Simulation summary

[DFT (r2SCAN)] FeOsSi2 (P4/mmm): mean atomic volume = 11.6 Å^3/atom
[DFT-PBE] LiFe2F6 (C2/m, monoclinic): mean atomic volume = 11.9 Å^3/atom [lab value: LiFe2F6 (P42nm): volume = 11.34 Å³/atom (diffraction)]
[DFT (r2SCAN)] Rb3RhO4 (I4/mmm, tetragonal): mean atomic volume = 20.4 Å^3/atom
[r2SCAN+U] Ba3Ni2Tc2O12 (P-4m2, tetragonal): mean atomic volume = 13.2 Å^3/atom
[hybrid DFT (HSE06)] Hf2NbO5N (Cc, monoclinic): mean atomic volume = 11.3 Å^3/atom
[r2SCAN+rVV10] NaAsS2 (P2_1/c, monoclinic): mean atomic volume = 22.7 Å^3/atom [lab value: volume = 23.00 Å³/atom (diffraction)]
[r2SCAN+rVV10] cubic Na3Sb: mean atomic volume = 25.6 Å^3/atom [lab value: Na3Sb (P63/mmc): volume = 29.48 Å³/atom (diffraction)]
[r2SCAN+D3] Mg(OH)Cl (P2_1/m, monoclinic): mean atomic volume = 13.8 Å^3/atom
[DFT (r2SCAN)] Mn4VS8 (F-43m, cubic): mean atomic volume = 18.9 Å^3/atom
[r2SCAN+rVV10] MgVO2 (R-3m, rhombohedral): mean atomic volume = 9.4 Å^3/atom
[r2SCANh] K2SrTiO4 (I-4, tetragonal): mean atomic volume = 19.1 Å^3/atom
[DFT (r2SCAN)] BaCuF4 (Cmc2_1, orthorhombic): mean atomic volume = 14.4 Å^3/atom [lab value: volume = 14.46 Å³/atom (diffraction)]
[DFT (r2SCAN)] Li11BiO8 (C2/c, monoclinic): mean atomic volume = 9.0 Å^3/atom
[DFT (r2SCAN)] Cr3Re2C3 (P-6m2): mean atomic volume = 10.1 Å^3/atom
[DFT (r2SCAN)] La2CeO5 (R-3m): mean atomic volume = 15.3 Å^3/atom
[DFT (r2SCAN)] Ag3ReO5 (R-3): mean atomic volume = 16.8 Å^3/atom
[DFT (r2SCAN)] K2IrBr2F4 (C2/m, monoclinic): mean atomic volume = 22.3 Å^3/atom